Computed values

## MgScGa6 in P4/mmm
r²SCAN results
formation enthalpy: -0.25 eV per atom

## Ba2La2NaAgS6 in Amm2
HSE results
formation enthalpy: -1.94 eV per atom

## Na2SICl3Br2 in Fmm2
r²SCAN results
formation enthalpy: -0.85 eV per atom

## Pt3Hg2 in P-3m1
RPA@r2SCAN results
formation enthalpy: 0.05 eV per atom

## Ni2AuGa in P4/mmm
rSCAN results
formation enthalpy: -0.20 eV per atom

## In2Ga3BP6 in Pmm2
rev-vdW-DF2 results
remark: doubtful: it includes the strain energy of another functional's geometry
formation enthalpy: -0.18 eV per atom

## Ag4LiI5 in R-3m
optB88-vdW results
remark: doubtful: it includes the strain energy of another functional's geometry
formation enthalpy: -0.66 eV per atom

## Ca2Si in Fm-3m
HSE results
formation enthalpy: -0.48 eV per atom
measured: Ca2Si (Pnma): formation enthalpy = -168 kJ/mol (powder, 298 K, Knudsen effusion mass spectrometry and microbalance)

## ScZn2 in Cmmm
RPA@r2SCAN results
formation enthalpy: -0.35 eV per atom

## BaLaAgO4 in I4mm
HSE results
formation enthalpy: -1.87 eV per atom

## Ga2Se3 in Cm
r²SCAN results
formation enthalpy: -0.70 eV per atom
measured: Ga2Se3 (phase not stated): formation enthalpy = -406 kJ/mol (298 K, emf cell)

## Ga3Al2N4Sb in R3m
OFR2 results
formation enthalpy: -0.78 eV per atom

## V2MoAu in P4/mmm
PET-MAD-S 1.6 (machine-learned potential) results
formation enthalpy: -0.07 eV per atom

## Ta2V2Si4Sb3P in I4mm
BEEF-vdW results
formation enthalpy: -0.25 eV per atom

## BaGeTe2 in R-3m
HSE results
remark: doubtful: it includes the strain energy of another functional's geometry
formation enthalpy: -0.91 eV per atom

## AgPt2Ga in I4/mmm
PET-OMat-S (machine-learned potential) results
formation enthalpy: -0.32 eV per atom